{"formula": "HfPdAl", "sg": "F-43m, cubic", "xc": "PET-OMat-S (machine-learned potential)", "Hill-averaged shear modulus G_H [GPa]": 9.96, "VRH Young's modulus [GPa]": 28.99, "C11 [GPa]": 137.2, "C12 [GPa]": 92.92, "C44 [GPa]": 5.45, "Hill-averaged Poisson ratio": 0.455}
{"formula": "In₅AlAs₆", "sg": "Cm, monoclinic", "xc": "HSE06+D3(BJ)", "calculated VBM–CBM gap [eV]": 0.72}
{"formula": "TaNb2WSi4", "sg": "R3m", "xc": "PBE", "theoretical density [g cm⁻³]": 8.194, "mean nearest-neighbor separation [Å]": 2.528, "a [Å]": 3.633, "lattice parameter c [Å]": 35.26, "⟨d_NN⟩ (Si site, 6-fold coordination) [Å]": 2.562}
{"formula": "TaNb2P3", "sg": "P-3m1", "xc": "SevenNet-0 (machine-learned potential)", "cell volume per atom [Å³ per atom]": 16.3}
{"formula": "γ-Fe₂SiO₄", "case": "-1.5% biaxial strain in the (001) plane", "xc": "PBE", "cell volume per atom [Å³ per atom]": 9.9, "experimental value": "unstrained Fe2SiO4 (Fd-3m): volume 9.98 Å³/atom (293 K, diffraction)"}
{"formula": "K₃Li₃PAs", "sg": "R3m, rhombohedral", "xc": "PBEsol", "remark": "without LO-TO splitting", "highest-frequency Γ mode without LO–TO splitting [cm⁻¹]": 539}
{"formula": "P₂O₃", "sg": "Fd-3m, cubic", "xc": "MACE-MPA-0+D3(BJ) (machine-learned potential)", "cell volume per atom [Å³ per atom]": 20.0, "experimental value": "P2O3 (P21/m): volume 16.60 Å³/atom (diffraction)"}
{"formula": "Sn4SSe2Te", "sg": "Pm", "xc": "MS2", "remark": "doubtful: it includes the strain energy of another functional's geometry", "enthalpy of formation [eV/atom]": -0.37}
{"formula": "2H-SiC", "sg": "P6₃mc, hexagonal", "xc": "r2SCAN", "calculated VBM–CBM gap [eV]": 2.68, "experimental value": "band gap 3.2 eV (2H)"}
{"formula": "ZrSiO4", "sg": "I41/amd", "case": "+1.5% biaxial strain in the (100) plane", "xc": "HSE06@PBE", "calculated VBM–CBM gap [eV]": 6.62, "experimental value": "unstrained ZrSiO4 (body-centred tetragonal, I41/amd): band gap 6.5 eV (approximate)"}
{"formula": "Ba2PbGeF12", "sg": "C2/m", "case": "-4.5% uniaxial strain along [010], other dimensions held", "xc": "PBEsol", "directionally averaged hole effective mass (harmonic mean) [mₑ]": 3.008, "energy difference ΔE with respect to the unstrained lattice [meV per atom]": 11.43, "applied uniaxial stress (σ > 0 for tension) [GPa]": -5.177}
{"formula": "Ag₆O₂ClI", "sg": "P4/mmm, tetragonal", "case": "on the lattice of Na6O2ClI", "xc": "PBE", "mean nearest-neighbor separation [Å]": 2.486, "⟨d_NN⟩ (Ag site, 2-fold coordination) [Å]": 2.324}